Crystal, Space group, expt., Functional, Result
Pb2SnF6, Imm2, -, DD-r2SCANH with spin-orbit coupling, calculated band gap 5.7 eV
Mn2SiO4 (manganese orthosilicate), Cmcm, Mn2SiO4 (Pnma): volume 11.62 Å³/atom (diffraction), r2SCAN, volume 14 Å³ per atom
Co2ZrGe, P63/mmc, -, r2SCAN, density 8.07 g/cm³; energy above competing phases 132 meV/atom; cohesive energy 5.14 eV/atom; states at Fermi level 0.64 per eV per atom
Lu2S3, Fddd, -, PBE, magnetic moment 0.0 μB per atom